PBEsol run on La2PdCuAl4 in Amm2 finished: DOS near EF (about ±0.2 eV) = 0.436 states/eV per atom, G_VRH = 38.22 GPa, Hill-averaged Young's modulus = 98.84 GPa, Poisson's ratio (Hill) = 0.293, longitudinal sound speed in the polycrystalline material = 4.803 km s⁻¹, vt (polycrystal) = 2.599 km s⁻¹
rSCAN run on Au1 Cu2 Zn3 in P4/mmm finished: DOS near EF (about ±0.2 eV) = 0.241 states/eV per atom
revTPSS run on N3 Ti2 Y1 in I4/mmm, at a pressure of 3 GPa finished: DOS near EF (about ±0.2 eV) = 0.396 states/eV per atom
PBEsol+D3(BJ) run on C3 Ge1 Si4 in P-43m, biaxially strained by +3% in the (001) plane (remark: doubtful: the k-mesh, or the interpolation on it, may be too coarse) finished: DOS near EF (about ±0.2 eV) = 0.140 states/eV per atom
r2SCAN run on Cu1 La1 Te1 in P-6m2, in the unit cell of LaPdTe finished: DOS near EF (about ±0.2 eV) = 0.234 states/eV per atom, Fermi velocity averaged over the Fermi surface = 3.635 10⁵ m/s, direction-averaged Drude plasma frequency = 1.789 eV, bare in-plane plasma frequency ωp,ab = 1.852 eV, bare c-axis plasma frequency ωp,c = 1.656 eV, directionally averaged resistivity–mean free path product = 68.89 10⁻¹⁶ Ω m²
r²SCAN+rVV10 run on L10 iron platinum finished: DOS near EF (about ±0.2 eV) = 0.602 states/eV per atom, Fermi velocity averaged over the Fermi surface = 5.431 10⁵ m/s, spin polarisation in the vicinity of the Fermi level = -53.96 %, largest atomic spin magnetic moment = 3.268 Bohr magnetons; vs lab value: ordered moment = 2.8 μB (for Fe, by neutron diffraction, on a bulk sample)
TM run on Cu2 Fe1 Pt1 in P4mm finished: DOS near EF (about ±0.2 eV) = 0.567 states/eV per atom, Fermi velocity averaged over the Fermi surface = 4.712 10⁵ m/s, spin polarisation in the vicinity of the Fermi level = -39.51 %, largest atomic spin magnetic moment = 2.884 Bohr magnetons
r²SCAN+D3(BJ) run on ReMoS3Te in P3m1, at 1.5 GPa finished: DOS near EF (about ±0.2 eV) = 0.378 states/eV per atom
vdW-DF-cx run on Cu2 S3 Te1 V1 in Cm, biaxially strained by -0.75% in the (001) plane finished: DOS near EF (about ±0.2 eV) = 0.561 states/eV per atom, elastic strain energy = 0.730 meV atom⁻¹, mean biaxial stress (tension positive) = -0.644 GPa
LDA run on Sr2RuAuSi2 in P-4m2 finished: DOS near EF (about ±0.2 eV) = 0.411 states/eV per atom
r²SCAN+rVV10 run on PtNiCu2 in I4/mmm finished: DOS near EF (about ±0.2 eV) = 1.044 states/eV per atom, direction-averaged Drude plasma frequency = 6.098 eV, bare in-plane plasma frequency ωp,ab = 6.370 eV, bare c-axis plasma frequency ωp,c = 5.515 eV, directionally averaged resistivity–mean free path product = 7.146 10⁻¹⁶ Ω m², resistivity–mean free path product in the basal plane = 6.316 10⁻¹⁶ Ω m²
PBEsol run on C4 Si1 Ti1 V2 in P3m1 finished: DOS near EF (about ±0.2 eV) = 0.491 states/eV per atom, G_VRH = 66.80 GPa, Hill-averaged Young's modulus = 180.8 GPa, C11 = 327.4 GPa, C12 = 140.7 GPa, C13 = 143.1 GPa
LDA run on Ga1 W1 in Cmcm finished: DOS near EF (about ±0.2 eV) = 0.660 states/eV per atom, Fermi velocity averaged over the Fermi surface = 4.345 10⁵ m/s
r²SCAN+D4 run on Ag1 La2 in I4/mmm (remark: doubtful) finished: DOS near EF (about ±0.2 eV) = 1.211 states/eV per atom
r²SCAN+rVV10 run on In1 N1 Sn3 in Pm-3m finished: DOS near EF (about ±0.2 eV) = 0.452 states/eV per atom
PBEsol run on Ba1 Mg1 Na2 in Fm-3m, in the unit cell of BaCa2Mg finished: DOS near EF (about ±0.2 eV) = 0.980 states/eV per atom, Fermi velocity averaged over the Fermi surface = 3.522 10⁵ m/s, direction-averaged Drude plasma frequency = 3.393 eV, directionally averaged resistivity–mean free path product = 21.27 10⁻¹⁶ Ω m²
PBEsol run on Au1 Ca3 Pt2 in P4/mmm finished: DOS near EF (about ±0.2 eV) = 0.358 states/eV per atom
PBEsol run on Cu1 Mg2 Sc1 in P4mm finished: DOS near EF (about ±0.2 eV) = 0.585 states/eV per atom, G_VRH = 32.65 GPa, Hill-averaged Young's modulus = 81.45 GPa, C11 = 95.23 GPa, C12 = 28.48 GPa, C13 = 42.67 GPa
r²SCAN+SOC run on Cu1 Ti5 in P4/mmm finished: DOS near EF (about ±0.2 eV) = 1.097 states/eV per atom
r2SCAN run on Ca4 Cu1 Zn1 in P4/mmm finished: DOS near EF (about ±0.2 eV) = 0.908 states/eV per atom, direction-averaged Drude plasma frequency = 4.392 eV, bare in-plane plasma frequency ωp,ab = 4.296 eV, bare c-axis plasma frequency ωp,c = 4.579 eV, directionally averaged resistivity–mean free path product = 14.83 10⁻¹⁶ Ω m², resistivity–mean free path product in the basal plane = 15.04 10⁻¹⁶ Ω m²
r²SCAN+SOC run on Ni1 Sb1 Te1 in P3m1 finished: DOS near EF (about ±0.2 eV) = 0.387 states/eV per atom
r2SCAN run on Al1 Ga1 Pd1 in F-43m finished: DOS near EF (about ±0.2 eV) = 0.358 states/eV per atom, Fermi velocity averaged over the Fermi surface = 11.46 10⁵ m/s, direction-averaged Drude plasma frequency = 8.706 eV, directionally averaged resistivity–mean free path product = 7.834 10⁻¹⁶ Ω m²
PBEsol run on Ti2InN MAX phase finished: DOS near EF (about ±0.2 eV) = 0.557 states/eV per atom
r2SCAN run on Sc3 Zn1 in I4/mmm finished: DOS near EF (about ±0.2 eV) = 1.535 states/eV per atom, Fermi velocity averaged over the Fermi surface = 1.724 10⁵ m/s, direction-averaged Drude plasma frequency = 2.686 eV, bare in-plane plasma frequency ωp,ab = 2.416 eV, bare c-axis plasma frequency ωp,c = 3.158 eV, directionally averaged resistivity–mean free path product = 13.93 10⁻¹⁶ Ω m²
PBEsol run on Au2 Cd1 Y1 in Fm-3m finished: DOS near EF (about ±0.2 eV) = 0.515 states/eV per atom, Fermi velocity averaged over the Fermi surface = 7.413 10⁵ m/s
LAK run on Ge1 La2 Rh3 in R-3m, biaxially strained by -3% in the (0001) plane finished: DOS near EF (about ±0.2 eV) = 0.491 states/eV per atom
LDA run on LaIr2B2N in I4/mmm finished: DOS near EF (about ±0.2 eV) = 0.189 states/eV per atom
PBEsol run on C1 Hf1 N1 Zr1 in P-6m2 finished: DOS near EF (about ±0.2 eV) = 0.240 states/eV per atom, G_VRH = 150.6 GPa, Hill-averaged Young's modulus = 375.7 GPa, C11 = 476.6 GPa, C12 = 152.8 GPa, C13 = 110.6 GPa
PBEsol+SOC run on Mn2 Pt1 W1 in P4/mmm finished: DOS near EF (about ±0.2 eV) = 0.801 states/eV per atom, largest atomic spin magnetic moment = 1.147 Bohr magnetons, maximum magnitude of the site-projected orbital moment = 0.018 Bohr magnetons
HSE06 run on Ag1 Al1 in Pmma finished: DOS near EF (about ±0.2 eV) = 0.141 states/eV per atom
HLE17 run on Ag2SnSb2 in R-3m finished: DOS near EF (about ±0.2 eV) = 0.484 states/eV per atom
PBEsol+SOC run on La2 O2 Sb1 in I4/mmm finished: DOS near EF (about ±0.2 eV) = 0.175 states/eV per atom